We ran HSE on CdZn5Se4Te2 (space group P31m) (+1.6% biaxial strain in the (0001) plane) and found that its atomic volume is 26.5 A^3/atom.

We ran HSE on NbCo2 (space group P63/mmc) (-3% biaxial strain in the (10-10) plane) (remark: doubtful) and found that its atomic volume is 13.4 A^3/atom. When unstrained NbCo2 (Fd-3m) is measured, the volume is 12.95 Å³/atom (diffraction).